Simulation summary

With r2SCAN, we obtain for C_B in AlB2-type yttrium diboride (1 in 16) a DOS near EF (about ±0.4 eV) of 0.276 states/eV per atom.
Calculations on a two-dimensional (2D) nanosheet of indium(II) selenide (space group No. 160) (2 layers) with HSE06@PBE yield an ionization potential of 6.00 eV.
Calculations on LaRu3B2 (space group No. 191) with r2SCAN yield an a-axis lattice constant of 5.575 Å, a unit-cell parameter c of 3.025 Å, a density ρ of 9.458 g/cm3, an average nearest-neighbor distance ⟨dNN⟩ of 2.345 Å and an average bond length from La to its 20 closest atoms of 3.171 Å. In experiments on it, a = 5.605, c = 3.006 Å (diffraction).
Calculations on a two-dimensional (2D) nanosheet of ordered In0.5Ga0.5Se0.5Te0.5 (space group No. 156) (2 layers) with HSE06@PBE yield a calculated energy gap of 1.70 eV.